We ran r2SCAN on rhombohedral InSSc2 in R-3m (under uniaxial strain of -3% in the [1-100] direction) and found that its lattice constant a is 3.498 Å, its lattice constant c is 22.91 Å, its density is 4.773 g/cm³, its mean distance to the nearest neighbour is 2.663 Å, its shortest distance from S to its first shell of neighbours is 2.526 Å and its longest distance from S to its first shell of neighbours is 2.546 Å.
When Ti3SiC in Cmcm is calculated with r2SCAN, the lattice constant a is 3.150 Å, the lattice constant b is 10.43 Å, the lattice constant c is 8.227 Å, the density is 4.514 g/cm³ and the mean distance to the nearest neighbour is 2.217 Å.
We ran HSE06 on tetragonal tungsten trioxide in P4/nmm and found that its lattice constant a is 5.299 Å, its lattice constant c is 3.957 Å, its density is 6.929 g/cm³, its mean distance to the nearest neighbour is 1.816 Å, its shortest distance from W to its first shell of neighbours is 1.739 Å and its longest distance from W to its first shell of neighbours is 1.893 Å. Experiment gives it a = 5.25, c = 3.915 Å (tetragonal, above 700 °C). Experiment gives WO3 (α) a density of 7.29 g/cm³ (theoretical (X-ray) density).
We ran PBEsol on rhombohedral CoMn3Sn2V2 in R3m and found that its lattice constant a is 4.187 Å, its lattice constant c is 20.48 Å, its density is 9.021 g/cm³ and its mean distance to the nearest neighbour is 2.525 Å.
We ran r2SCAN on Pt2B in Pnnm (at 8 GPa) and found that its lattice constant a is 4.216 Å, its lattice constant b is 5.572 Å, its lattice constant c is 3.252 Å, its density is 17.43 g/cm³, its mean distance to the nearest neighbour is 2.141 Å and its shortest distance from Pt to its first shell of neighbours is 2.141 Å.
We ran r2SCAN on tetragonal Ga5Ni2Pt2Ru in P4mm and found that its lattice constant a is 3.044 Å, its lattice constant c is 14.48 Å, its density is 11.85 g/cm³, its mean distance to the nearest neighbour is 2.560 Å, its shortest distance from Ru to its first shell of neighbours is 2.570 Å and its longest distance from Ru to its first shell of neighbours is 3.044 Å.
We ran r2SCAN on hexagonal AsC2V4Zn in P-6m2 (under uniaxial strain of +1.5% in the [11-20] direction) and found that its lattice constant a is 3.020 Å, its lattice constant c is 11.98 Å, its density is 6.406 g/cm³, its mean distance to the nearest neighbour is 2.171 Å, its shortest distance from Zn to its first shell of neighbours is 2.736 Å and its longest distance from Zn to its first shell of neighbours is 3.057 Å.
We ran r²SCAN+D3(BJ) on monoclinic Nb2PdS6 in C2/m (P = 1.5 GPa) and found that its lattice constant a is 11.51 Å, its lattice constant b is 3.259 Å, its lattice constant c is 9.815 Å, its density is 4.805 g/cm³, its mean distance to the nearest neighbour is 2.393 Å and its shortest distance from S to its first shell of neighbours is 2.321 Å.
We ran PBEsol on rhombohedral Fe9LaY2 in R-3m and found that its lattice constant a is 5.032 Å, its lattice constant c is 24.01 Å, its density is 7.753 g/cm³ and its mean distance to the nearest neighbour is 2.560 Å.
We ran r2SCAN on Al6C3N2 in R-3m and found that its lattice constant a is 3.253 Å, its lattice constant c is 40.22 Å, its density is 3.053 g/cm³, its mean distance to the nearest neighbour is 1.897 Å, its shortest distance from Al to its first shell of neighbours is 1.814 Å and its longest distance from Al to its first shell of neighbours is 2.007 Å. Experimentally, Al6C3N2 (R-3m) has a = 3.248, c = 40.03 Å (diffraction) and a density of 3.04 g/cm³.
We ran r2SCAN on HfTa4C3N in Cm (-0.5% uniaxial strain along [100]) and found that its lattice constant a is 9.919 Å, its lattice constant b is 4.459 Å, its lattice constant c is 7.027 Å, its density is 14.31 g/cm³, its mean distance to the nearest neighbour is 2.150 Å and its shortest distance from Ta to its first shell of neighbours is 2.124 Å.
We ran r2SCAN on Mo2Co in I4/mcm and found that its lattice constant a is 5.903 Å, its lattice constant c is 4.762 Å, its density is 10.04 g/cm³, its mean distance to the nearest neighbour is 2.478 Å, its shortest distance from Mo to its first shell of neighbours is 2.527 Å and its longest distance from Mo to its first shell of neighbours is 3.152 Å.
We ran r2SCAN on monoclinic Ba4Bi4GeSn in Cm (+1.2% (010) biaxial strain) and found that its lattice constant a is 13.36 Å, its lattice constant b is 4.683 Å, its lattice constant c is 13.60 Å, its density is 6.649 g/cm³, its mean distance to the nearest neighbour is 3.133 Å and its shortest distance from Bi to its first shell of neighbours is 2.819 Å.
When spinel magnesium orthogermanate (P = 10 GPa) is calculated with HSE06, the lattice constant a is 8.106 Å, the density is 4.621 g/cm³, the mean distance to the nearest neighbour is 1.834 Å, the shortest distance from O to its first shell of neighbours is 1.757 Å, the longest distance from O to its first shell of neighbours is 1.757 Å and the change in volume is -4.888 %. When Mg2GeO4 (spinel, Fd-3m) at ambient pressure is measured, a = 8.225 Å. When Mg2GeO4 (spinel, Fd-3m) at ambient pressure is measured, the density is 4.389 g/cm³ (single crystal, 298 K).
When orthorhombic GeNb2Ni2Si in Pmc21 is calculated with r2SCAN, the lattice constant a is 3.704 Å, the lattice constant b is 7.119 Å, the lattice constant c is 6.259 Å, the density is 8.127 g/cm³ and the mean distance to the nearest neighbour is 2.422 Å.
When orthorhombic CrNb5 in Cmmm (-2% (001) biaxial strain) is calculated with r2SCAN, the lattice constant a is 4.611 Å, the lattice constant b is 13.06 Å, the lattice constant c is 3.303 Å, the density is 8.625 g/cm³, the mean distance to the nearest neighbour is 2.676 Å and the shortest distance from Nb to its first shell of neighbours is 2.630 Å.
When NbW2Pt2Al4 in C222 (at 4 GPa) is calculated with r2SCAN, the lattice constant a is 4.734 Å, the lattice constant b is 8.434 Å, the lattice constant c is 6.866 Å, the density is 11.62 g/cm³, the mean distance to the nearest neighbour is 2.622 Å and the shortest distance from Al to its first shell of neighbours is 2.583 Å.
When monoclinic HI3 in P21/m (P = 1.5 GPa) is calculated with HSE06+D3, the lattice constant a is 5.667 Å, the lattice constant b is 4.253 Å, the lattice constant c is 11.56 Å, the density is 4.670 g/cm³, the mean distance to the nearest neighbour is 2.143 Å and the shortest distance from I to its first shell of neighbours is 1.621 Å.
When tetragonal BaCdNaSb in P4/nmm is calculated with PBEsol, the lattice constant a is 5.533 Å, the lattice constant c is 8.187 Å, the density is 5.228 g/cm³ and the mean distance to the nearest neighbour is 3.397 Å.
When rhombohedral AsLuO3 in R3m is calculated with HSE06, the lattice constant a is 5.975 Å, the lattice constant c is 8.096 Å, the density is 5.929 g/cm³ and the mean distance to the nearest neighbour is 1.863 Å.
We ran r2SCAN on tetragonal LaPb2PtSi in I4mm and found that its lattice constant a is 4.787 Å, its lattice constant c is 10.80 Å, its density is 10.41 g/cm³, its mean distance to the nearest neighbour is 2.725 Å, its shortest distance from Pb to its first shell of neighbours is 2.794 Å and its longest distance from Pb to its first shell of neighbours is 2.930 Å.
We ran r2SCAN on tetragonal Ga2In4LaPt in P4/mmm (+1.5% (001) biaxial strain) and found that its lattice constant a is 4.661 Å, its lattice constant c is 8.559 Å, its density is 8.330 g/cm³, its mean distance to the nearest neighbour is 2.774 Å, its shortest distance from Ga to its first shell of neighbours is 2.392 Å and its longest distance from Ga to its first shell of neighbours is 2.392 Å.
When Fe4PdPtB4 in P4/m (spins alternating (001) planes) is calculated with PBEsol, the lattice constant a is 5.550 Å, the lattice constant c is 3.071 Å, the density is 9.973 g/cm³ and the mean distance to the nearest neighbour is 2.036 Å.
We ran r2SCAN on tetragonal CaGa2GePd in I4mm and found that its lattice constant a is 4.103 Å, its lattice constant c is 11.34 Å, its density is 6.237 g/cm³ and its mean distance to the nearest neighbour is 2.634 Å.
We ran r2SCAN on inverse perovskite InNSc3 (P = 6 GPa) and found that its lattice constant a is 4.392 Å, its density is 5.168 g/cm³, its mean distance to the nearest neighbour is 2.378 Å, its shortest distance from Sc to its first shell of neighbours is 2.196 Å, its longest distance from Sc to its first shell of neighbours is 2.196 Å and its change in volume is -4.704 %. As measured, InNSc3 (Pm-3m) at ambient pressure has a = 4.45 Å (powder).
We ran PBEsol on orthorhombic Co2Cu3Pd2 in Imm2 (under uniaxial strain of +1% in the [100] direction) and found that its lattice constant a is 2.641 Å, its lattice constant b is 3.562 Å, its lattice constant c is 18.13 Å, its density is 10.15 g/cm³, its mean distance to the nearest neighbour is 2.529 Å and its shortest distance from Pd to its first shell of neighbours is 2.549 Å.
When Ta8Nb3 in C2/m (at 3 GPa) is calculated with r2SCAN, the lattice constant a is 15.47 Å, the lattice constant b is 4.638 Å, the lattice constant c is 5.461 Å, the density is 14.63 g/cm³, the mean distance to the nearest neighbour is 2.824 Å and the shortest distance from Nb to its first shell of neighbours is 2.808 Å.
We ran r2SCAN on hexagonal cadmium telluride (CdTe) in P63/mmc (P = 4 GPa) and found that its lattice constant a is 4.797 Å, its lattice constant c is 6.307 Å, its density is 6.341 g/cm³, its mean distance to the nearest neighbour is 2.770 Å and its mean distance from the Cd site to its 3 nearest neighbours is 2.770 Å. In the lab, CdTe (cubic, F-43m) at ambient pressure shows a density of 5.86 g/cm³.
We ran r2SCAN on tetragonal Br5In2K3 in I4/mmm and found that its lattice constant a is 4.677 Å, its lattice constant c is 33.08 Å, its density is 3.426 g/cm³, its mean distance to the nearest neighbour is 3.300 Å, its shortest distance from In to its first shell of neighbours is 3.304 Å and its longest distance from In to its first shell of neighbours is 3.330 Å.
We ran HSE06 on monoclinic NbO10Ta3 in Cm (+0.8% (001) biaxial strain) and found that its lattice constant a is 7.727 Å, its lattice constant b is 7.756 Å, its lattice constant c is 6.762 Å, its density is 6.806 g/cm³, its mean distance to the nearest neighbour is 1.931 Å and its shortest distance from O to its first shell of neighbours is 1.864 Å.
We ran r2SCAN on cubic Ba2MnNbO6 in Fm-3m (nonmagnetic calculation) and found that its lattice constant a is 7.976 Å, its density is 6.788 g/cm³ and its mean distance to the nearest neighbour is 2.149 Å.
When tetragonal GdScSi in I4/mmm (+4.5% (001) biaxial strain) is calculated with PBEsol, the lattice constant a is 4.355 Å, the lattice constant c is 15.14 Å, the density is 5.329 g/cm³, the mean distance to the nearest neighbour is 2.926 Å, the shortest distance from Gd to its first shell of neighbours is 3.003 Å and the longest distance from Gd to its first shell of neighbours is 3.175 Å. Experiment gives unstrained GdScSi (I4/mmm) a = 4.234, c = 15.443 Å (powder X-ray diffraction).